Calculations on cadmium on the indium site in InSc2YN4 in #65 (1 in 6) with DD-r2SCANH (remark: doubtful) yield a total spin moment per cell of 0.500 Bohr magnetons and a largest atomic spin magnetic moment of 0.088 Bohr magnetons.

With r2SCAN meta-GGA, we obtain for Mg4La2PtPd in Amm2 a formation energy from the elements of -0.65 eV atom⁻¹.

Calculations on MoSc5N6(010) in #12 (9.3 Å film) with rev-vdW-DF2 yield a work function φ of 2.87 eV.

Calculations on CuAgIrY3Mg3 in #143 with r2SCAN meta-GGA yield an a of 7.575 Å and a lattice constant c of 3.960 Å.

With PET-OMat-S (machine-learned potential), we obtain for neutral tellurium on the molybdenum site (3-fold site) in VMo3S4Te4 in #44 (24-atom cell, from the pure elements) (remark: doubtful: it includes the strain energy of another functional's geometry) a formation energy of 4.48 eV.

With r2SCAN meta-GGA, we obtain for the (100) surface of rammelsbergite (NiAs2) in Pnnm (7.1 Å film) a work function φ of 4.95 eV.

With vdW-DF3-opt2, we obtain for the (001) surface of Ag4Zn in C2/m (9.0 Å film) (remark: doubtful) a DOS near E_F (about ±0.2 eV) of 0.299 states/eV per atom.

Calculations on Ir2Ta(101) in #141 (7.7 Å film) with r2SCAN+SOC (remark: doubtful: it includes the strain energy of another functional's geometry) yield a surface energy γ of 3.38 J m-2.

Calculations on neutral platinum on the rhodium site in Sn3PtRh2La3 in #157 (27-atom cell) with AM05 yield a DOS near E_F (about ±0.4 eV) of 0.497 states/eV per atom.

With HISS+SOC, we obtain for alpha-WLa2O6(010) (8.8 Å film) (remark: doubtful: it includes the strain energy of another functional's geometry) a surface energy γ of 0.67 J m-2.

With r2SCAN-L, we obtain for NiZrGe half-Heusler (remark: doubtful: it includes the strain energy of another functional's geometry) a formation energy from the elements of -0.79 eV atom⁻¹.

With HSE06 hybrid DFT, we obtain for BiLuO4 in #15 a calculated max. energy gap near E_F of 3.097 eV and a calculated electronic gap between occupied and empty levels of 2.265 eV.

With r2SCAN+rVV10, we obtain for ZnCu4La5(101) in #123 (10.6 Å film) a work function φ of 3.13 eV.

Calculations on ruthenium on the iridium site (next to 8 Fe and 4 Ni) in NiIr3Fe4 in #12 (1 in 12) with GGA-PBEsol (remark: not the ground state) yield a DOS near E_F (about ±0.4 eV) of 1.269 states/eV per atom, a spin polarization near E_F of 11.69 %, a total spin moment per cell of 34.82 Bohr magnetons and a largest atomic spin magnetic moment of 2.138 Bohr magnetons.

Calculations on MgCs2Br2Cl2 in #139 with r2SCAN meta-GGA yield a formation energy from the elements of -2.17 eV atom⁻¹.

Calculations on the (11-20) surface of Zr3C2 in R-3m (9.9 Å film) with HSE06 hybrid DFT yield a calculated E_gap of 0.00 eV.

Calculations on RhCo3Pt in R3m with GGA-PBEsol yield a net spin moment of 1.18 μB/atom.

Calculations on Hf8Sb3As in Amm2 with r2SCAN meta-GGA yield a DOS near E_F (about ±0.4 eV) of 0.560 states/eV per atom and a ΔH_mix relative to Hf2As (I4/mmm) and Hf2Sb (I4/mmm) of 22.61 meV atom⁻¹.

With HISS, we obtain for indium on the tin site in SnSi7 in #11 (1 in 8) a DOS near E_F (about ±0.4 eV) of 0.119 states/eV per atom.

With PET-MAD-S 1.6 (machine-learned potential), we obtain for a neutral Al vacancy in MgIrRhAl in F-43m (32-atom cell, from the pure elements) a formation energy of 5.25 eV.

Calculations on GaAl5AsP5 in #146 with PET-MAD-S 1.6+D3(BJ) (machine-learned potential) yield a single-crystal elastic constant C44 of 38.52 GPa, a maximum zone-centre vibrational frequency of the computational cell of 443.4 1/cm, a ΔH_mix relative to Ga6AsP5 (R3) and Al6AsP5 (R3) of 1.933 meV atom⁻¹, a Poisson's ratio (Hill) of 0.257, a H_V (empirical estimate) of 7.128 GPa and a speed of sound (longitudinal, polycrystalline) of 7.034 km/s.

With r2SCAN-L, we obtain for Ga2Sn2Bi in P4/mbm (remark: doubtful: it includes the strain energy of another functional's geometry) a formation energy from the elements of 0.17 eV atom⁻¹.

With r2SCAN meta-GGA, we obtain for gallium on the zinc site (5-fold site) in Zn8Cu3Ca3 in #12 (1 in 16) an a of 13.26 Å, a cell parameter along the b axis of 9.093 Å, a lattice constant c of 4.280 Å, an average distance from the dopant site to its 5 nearest neighbors of 2.614 Å and a change in cell volume per atom of 0.038 %.

With r2SCAN meta-GGA, we obtain for a neutral magnesium vacancy (site 2 of 5) in In3PdMg12 in #123 (32-atom cell, from the pure elements) a formation energy of 0.76 eV.

With r2SCAN meta-GGA, we obtain for a neutral oxygen vacancy in CoK2CsO2 in #139 (30-atom cell, from the pure elements) a formation energy of 6.01 eV.

With AM05, we obtain for a neutral Pd interstitial in CaPd4Al6 in P-6m2 (33-atom cell) a DOS near E_F (about ±0.4 eV) of 0.332 states/eV per atom.

With HSE06 hybrid DFT, we obtain for the (0001) surface of V3C2 in R-3c (9.1 Å film) (remark: doubtful: it includes the strain energy of another functional's geometry) a surface energy γ of 3.60 J m-2.

Measurements on bulk Hf2SSe3 (alloy, P-3m1) find a band gap of 1.35 eV (300 K, optical absorption edge). With HSE06+D3, we obtain for an atomically thin sheet of Hf2SSe3 in #31 (3 layers) a calculated E_gap of 1.19 eV.

With r2SCAN meta-GGA, we obtain for Au6PdCo2 in #12 a speed of sound (longitudinal, polycrystalline) of 3.505 km/s, a polycrystalline transverse sound velocity of 1.418 km/s and a θ_D from elastic constants of 189.1 K.

With BEEF-vdW, we obtain for iron on the boron site in c-boron arsenide (1 in 27) a calculated electronic gap between occupied and empty levels of 0.000 eV.

With OFR2, we obtain for gold on the iridium site in IrTiSi in #62 (1 in 8) (remark: doubtful: it includes the strain energy of another functional's geometry) a substitution energy E_sub of 1.57 eV.

With GGA-PBEsol, we obtain for aluminum on the indium site (site 1 of 2) in In2HgSe2Te2 in #5 (1 in 10) a calculated max. energy gap near E_F of 0.429 eV and a calculated electronic gap between occupied and empty levels of 0.429 eV.